DFT results

knebelite (FeMnSiO<sub>4</sub>); r2SCAN; largest atomic moment 4.20 μB; magnetisation 0.00 T; lead of parallel spins over the best other order -39 meV per magnetic atom
SrMnO2 [P3m1]; r²SCAN+U; net magnetic moment 0.00 μB/atom
SrMnGeO5 [P63/mmc]; r²SCAN+U; volume 11.9 Å³/atom
Fe-Os-Al compound Fe<sub>5</sub>OsAl<sub>2</sub> [P-4m2, no. 115]; r2SCAN; net magnetic moment 1.59 μB/atom
Ca1 O6 P2 Ti1 [P-1]; r²SCAN+U; density 3.21 g/cm³; energy above competing phases 86 meV/atom
ordered Cs<sub>0.5</sub>Li<sub>0.5</sub>Cl [P3<sub>1</sub>21, no. 152]; PBE0; volume 32.4 Å³/atom
MoWBeZnN<sub>4</sub> [R3m, no. 160]; HSE06; calculated least direct gap 1.55 eV
CaPdAs (calcium palladium arsenide) [Pnma, no. 62]; r2SCAN; net magnetic moment 0.00 μB/atom
MgHfF<sub>6</sub> (magnesium hafnium fluoride) [Fm-3m, no. 225], (100) facet; r2SCAN; ionization energy 10.34 eV
GeMoO<sub>5</sub> [C2/m, no. 12]; r²SCAN+rVV10; density 5.18 g/cm³; energy above competing phases 117 meV/atom; cohesive energy 5.37 eV/atom
Y<sub>4</sub>As<sub>2</sub>Se<sub>3</sub> [Cmcm, no. 63]; r²SCAN+rVV10; formation energy -1.98 eV/atom
FeMn<sub>2</sub>LaSr<sub>2</sub>O<sub>9</sub> [P-3c1, no. 165]; r²SCAN+U; density 6.06 g/cm³; energy above competing phases -4 meV/atom
GaZrO<sub>4</sub> (gallium zirconium oxide) [C2/m, no. 12]; r2SCAN; volume 12.4 Å³/atom
V2SiO4 [Fd-3m], double counting: following, bands: pbesol, kelvin: 600; PBEsol+DMFT at 600 K; share of one kind of magnetic ion in the states at the poorer edge of the gap by DMFT 93 %
Hf2Zr2Mn6InGa [P-3m1]; r2SCAN; net magnetic moment 0.00 μB/atom
Sr<sub>3</sub>Sc<sub>3</sub>Sb<sub>4</sub> (strontium scandium antimonide) [Cm, no. 8]; r2SCAN; density 4.62 g/cm³; energy above competing phases 110 meV/atom; cohesive energy 3.79 eV/atom; states at Fermi level 0.44 per eV per atom
SiI<sub>2</sub>F<sub>2</sub> [Fmm2, no. 42]; SCAN; net magnetic moment 0.00 μB/atom
Cu<sub>3</sub>AlO<sub>6</sub> (copper aluminum oxide) [Pmmn, no. 59]; r2SCAN; density 5.36 g/cm³; energy above competing phases 63 meV/atom; cohesive energy 4.47 eV/atom; states at Fermi level 0.17 per eV per atom
YFe<sub>10</sub>Ge<sub>2</sub> (yttrium iron germanide) [I4/mmm, no. 139]; r2SCAN; formation energy -0.14 eV/atom
Fe<sub>2</sub>GeO<sub>5</sub> [P2<sub>1</sub>/c, no. 14]; r2SCAN; formation energy -1.66 eV/atom
LaMoN<sub>3</sub> (lanthanum molybdenum nitride) [C2/c, no. 15]; HSE06; calculated band gap 3.09 eV
tungsten digermanide (WGe<sub>2</sub>) [Pnma, no. 62], (210) facet; r2SCAN; surface energy 1.94 J/m2
Fr<sub>6</sub>Te<sub>2</sub>S [I4/mmm, no. 139]; r²SCAN+rVV10; volume 55.7 Å³/atom
A15 GaNb<sub>3</sub>; r2SCAN; bulk modulus 171 GPa; vs measured: bulk modulus = 198 GPa (powder)